PBE predicts that ScTiRu<sub>2</sub> (P4/mmm, No. 123) has a volume of 15 Å³/atom.

r²SCAN gives antiperovskite Ti<sub>3</sub>InC a volume of 15 Å³/atom.

PET-OMAD-S (machine-learned potential) gives ZrTi<sub>2</sub>C<sub>3</sub> (P-3m1, No. 164) a volume of 11 Å³/atom.

PBE+D3(BJ) gives α-lithium antimonide a volume of 18 Å³/atom. In experiments on it, the volume is 19.88 Å³/atom (diffraction).

PET-OMAD-S (machine-learned potential) predicts that ScB<sub>2</sub>C<sub>2</sub> (P4/mbm, No. 127) has a volume of 9 Å³/atom.

PET-MAD-S 1.6 (machine-learned potential) predicts that LaRh<sub>2</sub>Ge<sub>2</sub> (I4/mmm, No. 139) has a volume of 19 Å³/atom.

PBE predicts that NiAs-type rhodium monotelluride has a volume of 21 Å³/atom. In the lab, it shows a volume of 19.51 Å³/atom (diffraction).

PET-OMAD-S (machine-learned potential) predicts that VZrTiN<sub>3</sub> (I4mm, No. 107) has a volume of 10 Å³/atom.

PET-OMat-S (machine-learned potential) gives VCoSi (F-43m, No. 216) a volume of 13 Å³/atom. In experiments on VCoSi (Pnma), the volume is 12.23 Å³/atom (293 K, diffraction).

LDA gives ordered Ge<sub>0.5</sub>Sn<sub>0.5</sub>S<sub>0.5</sub>Se<sub>0.5</sub> (R3m, No. 160) a volume of 22 Å³/atom.

PBEsol gives rock-salt BaSe (Fm-3m) (+0.75% biaxial strain in the (001) plane) a volume of 36 Å³/atom. As measured, unstrained BaSe (Fm-3m) has a volume of 35.94 Å³/atom (diffraction).

optB86b-vdW gives fcc iridium (ε<sub>biax</sub> = +1.5% in the (001) plane) a volume of 15 Å³/atom. Measurements on unstrained Ir (Fm-3m) find a volume of 14.15 Å³/atom (diffraction).

PBEsol predicts that HfNbC2 (R-3m) has a volume of 12 Å³/atom.

rSCAN gives cubic sodium selenoantimonate (ε<sub>biax</sub> = +1.5% in the (001) plane) a volume of 27 Å³/atom. Experimentally, unstrained Na3SbSe4 (I-43m) has a volume of 26.38 Å³/atom (diffraction).

LDA gives iridium oxide (IrO<sub>2</sub>) (P4<sub>2</sub>/mnm, No. 136) (at a pressure of 6 GPa) a volume of 10 Å³/atom. When IrO2 (P42/mnm) at ambient pressure is measured, the volume is 10.68 Å³/atom (diffraction).

WC predicts that TiZrN2 (P-6m2) has a volume of 11 Å³/atom.